DFT results

Compound & Space group & Case & Theory & Remark & Volume [Å3/atom] & experiment \\
\hline
intermetallic Sc2Mn2CoNi3 & Fmmm, no. 69 & - & SevenNet-l3i5 (machine-learned potential) & doubtful: it relaxed to a cell whose proportions differ from the given one's by over 8% & 13.6 & - \\
magnesium lead tin telluride (Mg2PbSnTe4) & P2/m, no. 10 & - & PET-MAD-S 1.6 (machine-learned potential) & - & 30.1 & - \\
cesium barium thallium iodide (CsBa2TlI6) & R3, no. 146 & - & r²SCAN+D4 & - & 54.7 & - \\
silver rubidium bismuth sulfide (AgRbBi2S4) & C2, no. 5 & - & PET-OMAD-S (machine-learned potential) & - & 28.8 & - \\
niobium chromium carbide (NbCr2C2) & R-3m, no. 166 & +1.5% uniaxial strain along [1-100] & PBEsol & - & 10.4 & - \\
intermetallic Pd5Sn & C2, no. 5 & - & PET-OMAD-S (machine-learned potential) & - & 15.3 & - \\
Cd4SSe2Te & P4/mmm & - & SevenNet-l3i5 (machine-learned potential) & - & 24.4 & - \\
Ni3Au2Bi & P-6m2 & - & HSE06 & - & 16.7 & - \\
TeSeO6 & R-3, no. 148 & - & r²SCAN+D3(BJ)-ATM & - & 10.4 & - \\
intermetallic MgTaIr2 & P4/mmm, no. 123 & - & LAK & - & 16.0 & - \\
niobium tantalum molybdenum boride (NbTa2MoB4) & Amm2, no. 38 & - & LDA & - & 10.7 & - \\
tungsten cobalt silicide (WCo3Si4) & R3, no. 146 & - & PET-OMat-S (machine-learned potential) & - & 12.2 & - \\
intermetallic PdNiAgSn & I-4m2, no. 119 & - & PBEsol & - & 15.3 & - \\
Ga2Se2Te & I4_1md, no. 109 & - & PBEsol & - & 28.2 & volume = 28.26 Å³/atom (diffraction) \\
A15 Nb3Ir & - & - & r²SCAN+SOC & - & 17.1 & volume = 16.89 Å³/atom (diffraction) \\
Ga5Sb3Se3 & Pmm2, no. 25 & - & LDA & - & 26.9 & - \\
titanium tantalum silicide (TiTa2Si2) & P4/mbm, no. 127 & - & r²SCAN & - & 15.3 & - \\
LiTaPtCd & F-43m & - & PBEsol & - & 15.5 & - \\
Ta3AlC2 MAX phase & - & +1.5% uniaxial strain along [1-100] & r²SCAN+SOC & - & 13.3 & unstrained Ta3AlC2 (P63/mmc): volume = 13.18 Å³/atom (293 K, diffraction) \\
intermetallic SrLaZnIn & F-43m, no. 216 & - & AM05 & - & 29.2 & - \\
potassium mercury tin selenide (K2HgSnSe4) & I-42m, no. 121 & - & r²SCAN & - & 29.1 & volume = 28.27 Å³/atom (diffraction) \\
PdAgO2 & Pmmm & -2% biaxial strain in the (001) plane & PBEsol & - & 13.1 & - \\
HgAlSe & P-6m2 & - & r²SCAN & - & 28.1 & - \\
Pb2GeSn & Pmm2, no. 25 & - & HSEsol & - & 33.9 & - \\
K3H2F & I4/mmm, no. 139 & - & vdW-DF-cx & - & 21.4 & - \\
YGaCO & R-3m, no. 166 & -4.5% uniaxial strain along [1-100] & PBEsol & - & 13.1 & - \\
hexagonal Ga2S3 & P6_1, no. 169 & +2% biaxial strain in the (11-20) plane & PET-OMat-S (machine-learned potential) & - & 23.6 & unstrained Ga2S3 (Cc): volume = 21.34 Å³/atom (294 K, diffraction) \\
Na2MoO2S2 & C2/c, no. 15 & - & HSE06 & doubtful: it relaxed to a cell whose proportions differ from the given one's by over 8% & 21.8 & - \\
Cd3ZnSe3Te & Cm, no. 8 & at 1.5 GPa & r²SCAN0 & - & 27.7 & - \\
intermetallic ScAgZn2 & Fm-3m, no. 225 & - & PET-OMat-S (machine-learned potential) & - & 16.9 & - \\
cadmium selenide (CdSe) & P4_2/mnm, no. 136 & - & SevenNet-0 (machine-learned potential) & - & 31.3 & CdSe (P63mc): volume = 28.05 Å³/atom (diffraction) \\
intermetallic Zr2Ni2Sn & Cmmm, no. 65 & - & SOGGA & - & 17.0 & Zr2Ni2Sn (P4/mbm): volume = 17.05 Å³/atom (diffraction) \\